Calculated properties

| Crystal | Space group | System | Theory | Remark | Result | observed |
|---|---|---|---|---|---|---|
| monoclinic Cd7S2Se2Te3 | #12 | - | PET-OMAD-S (machine-learned potential) | - | volume 23.6 Å³/atom | - |
| tetragonal Rb2AuBr | #123 | - | PBEsol | doubtful | electron effective mass 0.38 m_e | - |
| hexagonal silver aluminium oxide | #194 | -0.75% (11-20) biaxial strain | r²SCAN | - | lowest optical phonon at the zone centre (negative if imaginary) 42.20 cm⁻¹; mean electronic relative permittivity 5.300; long-wavelength refractive index (mean over directions) 2.302 | - |
| trigonal cesium hexafluorotitanate(IV) | #164 | - | PBEsol | - | volume 18.3 Å³/atom | volume 18.59 Å³/atom (295 K, diffraction) |
| trigonal NiAuPb2 | #164 | - | HSE06 | - | volume 21.7 Å³/atom | - |
| cubic MgPd2Sb | #225 | - | PBEsol | - | volume 16.8 Å³/atom | - |
| monoclinic Ta3Nb3As3Sb2P | #5 | -1.5% (001) biaxial strain | HSE06 | - | computed band gap 0.00 eV | - |
| trigonal MgZn3Se2Te2 | #156 | -3.6% biaxial (0001) strain at constant perpendicular cell length | HSE06 | - | mean distance to the nearest neighbour 2.505 Å; shortest distance from Te to its first shell of neighbours 2.572 Å; longest distance from Te to its first shell of neighbours 2.735 Å | - |